DFT results

N2 V1 W1 (P-3m1, no. 164), using the CrWN2 cell parameters by DFT-PBEsol => density of states within about 0.2 eV of the Fermi energy 0.462 states/eV per atom, average Fermi velocity 5.204 10⁵ m/s
Al3 Cu1 (R-3m, no. 166), (11-20) biaxial strain, ε = +1.5% by DFT-PBE => c 26.54 Å, mass per unit volume 3.895 g/cm³, average nearest-neighbour interatomic distance 2.666 Å, shortest Cu–X distance (X in the first shell) 2.623 Å, maximum distance from Cu to its first-shell neighbors 2.856 Å
Au2 S4 W1 (P-42m, no. 111), +3% strain along [110], no Poisson relaxation by PET-OMat-S+D3(BJ) (machine-learned potential) => total energy per atom referenced to zero strain 5.027 meV/atom, applied uniaxial stress (σ > 0 for tension) 2.164 GPa
Cr3 N4 W1 (P-6m2, no. 187), (11-20) biaxial strain, ε = -2.4% by SevenNet-0 (machine-learned potential) => total energy per atom referenced to zero strain 13.67 meV/atom, ⟨σ∥⟩ (tension positive) -9.673 GPa
beta1-divanadium hydride, (001) biaxial strain, ε = -3% by DFT-PBE => lattice parameter along the a axis 4.309 Å, unit cell dimension b 2.867 Å, c 4.604 Å, mass per unit volume 6.051 g/cm³, average nearest-neighbour interatomic distance 1.799 Å, shortest H–X distance (X in the first shell) 1.799 Å; vs experimental value: V2H (C2/m): a = 4.457, b = 3.002, c = 4.476 Å (powder, 300 K, on the paper's own axes)
C14 Laves phase TiFe2 (P6_3/mmc, no. 194), +2% axial strain in the [11-20] direction by DFT-PBEsol => average volume per atom 11.9 Å^3/atom; vs experimental value: unstrained TiFe2 (P63/mmc): volume = 12.89 Å³/atom (diffraction)
Cd6SeS2Te3 (P31m) by PBE+D3(BJ) => formation energy -0.54 eV per atom
Al1 As3 Ga2 (I-4m2, no. 119) by revPBE => average volume per atom 24.7 Å^3/atom